## C6H6MnO6S (Pnma, orthorhombic)
r2SCAN+rVV10 results
atomic volume: 10.8 Å3/atom
observed: volume 11.22 Å³/atom (293 K, diffraction)